Calculated properties

Task: estimate the r2SCAN result for Rb$_2$Sn$_2$H$_5$Br (space group P4/mmm) (at 1 GPa).
Answer: V/N 20.7 Å3/atom

Task: estimate the PET-OMAD-S+D3(BJ) (machine-learned potential) result for CdZnO$_2$ (space group P3m1) (-0.75% biaxial strain in the (0001) plane).
Answer: V/N 13.4 Å3/atom

Measurements on unstrained PbZrS3 (Pnma) find a volume of 23.63 Å³/atom (diffraction).
Q: What does PET-OMAD-S (machine-learned potential) give for PbZrS$_3$ (space group Pnma) (-3.6% biaxial strain in the (010) plane)?
A: The V/N is 21.9 Å3/atom.

Q: What does PET-OMat-S (machine-learned potential) give for MnFePd$_3$Ni$_3$ (space group P$\bar{4}$m2)?
A: The V/N is 13.1 Å3/atom.

Q: What does SevenNet-l3i5 (machine-learned potential) give for ZnGeCSe (space group I212121) (+3% biaxial strain in the (100) plane)?
A: The V/N is 18.0 Å3/atom.

Q: What does CHGNet 0.3.0 (machine-learned potential) give for Ca$_3$Hf$_3$Cd$_2$C$_2$ (space group P$\bar{4}$m2) (-1.5% biaxial strain in the (001) plane)?
A: The V/N is 20.9 Å3/atom.

Q: What does optB88-vdW give for Pt2ZrGeN4 (space group Cm)?
A: The V/N is 13.9 Å3/atom.

Task: estimate the PBE result for Ga$_3$Al$_2$Sb$_5$ (space group R3m) (+1.5% biaxial strain in the (0001) plane).
Answer: V/N 30.8 Å3/atom

Experimentally, unstrained Ag2Te (P21/c) has a volume of 22.56 Å³/atom (297 K, diffraction).
Q: What does PBE give for β-Ag2Te (space group P21/c) (+4.5% biaxial strain in the (001) plane)?
A: The V/N is 24.6 Å3/atom.

Q: What does PBEsol give for SiGe (space group P3m1)?
A: The V/N is 21.2 Å3/atom.

Q: What does PBEsol give for CsTlI3 (space group Pm-3m)?
A: The V/N is 46.6 Å3/atom.

Task: estimate the PBE result for Ba$_2$PbTiO$_6$ (space group P4mm).
Answer: V/N 14.9 Å3/atom

Q: What does LDA give for HgZnTe$_2$ (space group P$\bar{4}$m2)?
A: The V/N is 30.5 Å3/atom.

Q: What does WC give for WReO$_6$ (space group P4/mmm)?
A: The V/N is 13.6 Å3/atom.

As measured, AlAs (F-43m) has a volume of 22.67 Å³/atom (diffraction).
Task: estimate the MS2 result for rock-salt AlAs (space group Fm$\bar{3}$m).
Answer: V/N 18.0 Å3/atom

In the lab, FeO (R-3m) shows a volume of 10.07 Å³/atom (8 K, diffraction).
Task: estimate the PBE result for NiAs-type FeO.
Answer: V/N 9.6 Å3/atom

Task: estimate the r2SCAN result for Cu$_2$CdZnO$_4$ (space group Pm).
Answer: V/N 12.6 Å3/atom

Q: What does PBE give for PdNi (space group P-6m2)?
A: The V/N is 13.4 Å3/atom.

Task: estimate the PBEsol result for L11 NiCu (space group R$\bar{3}$m) (at 6 GPa).
Answer: V/N 10.4 Å3/atom

Q: What does GFN1-xTB (tight binding) give for Ga$_7$AlP$_6$Sb$_2$ (space group Pm)?
A: The V/N is 23.6 Å3/atom.

Task: estimate the vdW-DF-cx result for MgGeO$_2$ (space group P4mm).
Answer: V/N 15.0 Å3/atom

Task: estimate the PBE+D3(BJ) result for hexagonal Mo2VReS8 (space group P-6m2) (biaxial ε_∥ = -1%, (0001) plane).
Answer: V/N 16.7 Å3/atom

Task: estimate the PBE+D3(BJ) result for Re4S5Se3 (space group Cm).
Answer: V/N 18.1 Å3/atom

Task: estimate the PET-OMAD-S (machine-learned potential) result for HgCd$_2$SeTe$_2$ (space group I$\bar{4}$m2).
Answer: V/N 32.2 Å3/atom

Task: estimate the PET-OMAD-S (machine-learned potential) result for Zn$_3$Bi$_2$ (space group Pn$\bar{3}$m).
Answer: V/N 26.9 Å3/atom

Q: What does MACE-MPA-0 (machine-learned potential) give for InAlN$_2$ (space group P3m1) (+3% uniaxial strain along [0001])?
A: The V/N is 13.4 Å3/atom.

Q: What does PBE give for GeSn$_5$N$_8$ (space group Pm)?
A: The V/N is 16.3 Å3/atom.

Task: estimate the LDA result for Ca$_2$SnGeF$_8$ (space group P4mm).
Answer: V/N 13.1 Å3/atom

Experimentally, Ru (P63/mmc) has a volume of 13.57 Å³/atom (diffraction).
Q: What does r2SCAN give for hcp Ru?
A: The V/N is 13.5 Å3/atom.

As measured, unstrained OsP2 (Pnnm) has a volume of 14.64 Å³/atom (diffraction).
Q: What does CHGNet 0.3.0+D3(BJ) (machine-learned potential) give for marcasite-type OsP$_2$ (-0.8% uniaxial strain along [010])?
A: The V/N is 14.4 Å3/atom.

Task: estimate the LDA result for HfZr$_3$O$_8$ (space group C222) (+1.5% biaxial strain in the (100) plane).
Answer: V/N 14.0 Å3/atom

Q: What does GFN1-xTB (tight binding) give for SnSi$_3$Ge$_4$ (space group Amm2) (+1.2% biaxial strain in the (010) plane)?
A: The V/N is 24.5 Å3/atom.